Calculated properties

| Formula | Space group | Case | Theory | Remark | Highest-frequency Γ mode without LO–TO splitting [1/cm] | expt. |
|---|---|---|---|---|---|---|
| Cu5Ni | P4/mmm, tetragonal | - | PBEsol | without LO-TO splitting | 277 | - |
| Hf3ZrO8 | P-4m2 | -0.75% biaxial strain in the (100) plane | PBEsol | without LO-TO splitting | 663 | - |
| B8 BaO | - | under biaxial strain of -3% in the (11-20) plane | LDA | without LO-TO splitting | 458 | unstrained BaO (Fm-3m): highest zone-centre phonon 146 cm⁻¹ (infrared TO mode) |
| RuCuGa2 | P4/mmm, tetragonal | - | PET-OMAD-S (machine-learned potential) | without LO-TO splitting | 241 | - |
| Mo2AlC | P63/mmc, hexagonal | at the lattice parameters of Ta2AlC | PBEsol | without LO-TO splitting | 607 | - |
| ordered Mg0.5Cd0.5S0.5Te0.5 | P3m1, trigonal | +1% [0001] uniaxial strain | PBEsol+D3(BJ) | without LO-TO splitting | 359 | - |
| VO | P4/nmm, tetragonal | - | LDA | without LO-TO splitting | 491 | - |
| YZnNS | R-3m, rhombohedral | - | r²SCAN+D3(BJ) | without LO-TO splitting | 475 | - |
| Pb2Sn2HgS5 | Cm, monoclinic | under biaxial strain of +1.5% in the (010) plane | MACE-MPA-0 (machine-learned potential) | without LO-TO splitting | 335 | - |
| Y2S2Se | Immm | - | r2SCAN | without LO-TO splitting | 309 | - |
| Cu2ZnSnSe3S | Cm, monoclinic | - | PET-MAD-S 1.6 (machine-learned potential) | without LO-TO splitting | 294 | - |
| CsMg4PAs2 | P4/mmm, tetragonal | at a pressure of 1.5 GPa | r2SCAN | without LO-TO splitting | 333 | - |
| CaBeZn2S4 | P3m1 | - | r2SCAN | without LO-TO splitting | 594 | - |
| WNb3SSe7 | P3m1, trigonal | - | GFN1-xTB (tight binding) | doubtful: it relaxed to a cell whose proportions differ from the given one's by over 8%; without LO-TO splitting | 315 | - |
| K2SrZn2S4 | C2/m | - | PBEsol | without LO-TO splitting | 324 | - |
| Ca2Au2AsP | P3m1 | - | PET-MAD-S 1.6 (machine-learned potential) | without LO-TO splitting | 216 | - |
| Sc3Ru2Au | Cmmm, orthorhombic | - | PET-OMat-S (machine-learned potential) | without LO-TO splitting | 262 | - |
| CClF3 | Cmc21 | - | HSE06+D3 | without LO-TO splitting | 1207 | - |
| CaRuRhAs2 | I-4m2, tetragonal | - | PBEsol | without LO-TO splitting | 269 | - |
| CaTc2O8 | P-3m1, trigonal | - | PET-OMat-S+D3(BJ) (machine-learned potential) | without LO-TO splitting | 945 | - |
| CsK2Ag2H5 | C2/m, monoclinic | at the lattice parameters of CsK2Na2H5 | PBEsol | without LO-TO splitting | 1390 | - |
| hexagonal perovskite BaNiO3 | - | under biaxial strain of -1.5% in the (10-10) plane | PBEsol | without LO-TO splitting | 659 | - |
| Ba4ZnCd | Cmmm | -1.5% biaxial strain in the (001) plane | PBEsol | without LO-TO splitting | 103 | - |
| TiRu2Si | Fm-3m | - | PET-OMAD-S (machine-learned potential) | without LO-TO splitting | 303 | - |
| SnGe4C | I-4m2, tetragonal | at a pressure of 2 GPa | HSE06 | without LO-TO splitting | 528 | - |
| ordered In0.25Al0.75Sb0.5P0.5 | P3m1, trigonal | +1% [1-100] uniaxial strain | r2SCAN | without LO-TO splitting | 435 | - |
| NbSiSb | P4/nmm, tetragonal | - | HSE06 | without LO-TO splitting | 390 | - |
| SrCaNI | P63mc, hexagonal | - | PBEsol | without LO-TO splitting | 438 | - |
| Ti2GaGe3 | Amm2, orthorhombic | +2.4% (001) biaxial strain, out-of-plane dimension fixed | r2SCAN | without LO-TO splitting | 268 | - |
| Ga2Al5P4Bi3 | R3m, rhombohedral | - | PBEsol | without LO-TO splitting | 419 | - |
| TaPO5 | P4/nmm, tetragonal | - | PBEsol | without LO-TO splitting | 1159 | - |
| Ca2Pb3O8 | C2/m, monoclinic | - | SevenNet-0 (machine-learned potential) | without LO-TO splitting | 512 | - |